First-principles data

Measurements on Th2S3 (Pnma) find a formation enthalpy of -262 kcal/mol, or -2.272 eV/atom (298 K). Within PBE0, Th₂S₃ (thorium sulfide) (space group Pnma) is found to have a formation energy per atom of -2.20 eV atom⁻¹.
In the lab, AgCl (Fm-3m) shows a Debye temperature of 180 K. Within PBE0, rock-salt AgCl is found to have a Debye characteristic temperature of 150 K.
As measured, HfRh3 (Pm-3m) has a Debye temperature of 400 K (Cu3Au type, calorimetric, annealed 3 h at 1700 °C, low-temperature specific heat). Cu3Au-type HfRh₃ was studied in OFR2, where its longitudinal sound velocity equals 5.51 km/s, its shear wave velocity equals 3.05 km/s and its Debye characteristic temperature equals 409 K.
Within r²SCAN+D4, CoTa₂O₆ (cobalt tantalum oxide) (space group P4₂/mnm) (remark: in its own antiferromagnetic order) is found to have a net magnetic moment μ of 0.00 Bohr magnetons per atom.
When CuCrO2 (R-3m) is measured, the ordered moment is 2.8 μB (for Cr, give or take 0.2, the largest moment of an elliptical helix, at 5 K, by neutron diffraction, on a single crystal). Within B3LYP, CuCrO2 (space group R-3m) is found to have a local spin moment on Cr of 2.47 μ_B.
α-SrTa₂O₆ was studied in BLYP, where its formation energy per atom equals -3.19 eV atom⁻¹.
Within vdW-DF-cx, KEuSiS4 (space group P21) is found to have a net magnetic moment μ of 0.86 Bohr magnetons per atom.
orthorhombic CuGeO₃ was studied in r²SCANh (remark: in its own antiferromagnetic order), where its net magnetic moment μ equals 0.00 Bohr magnetons per atom.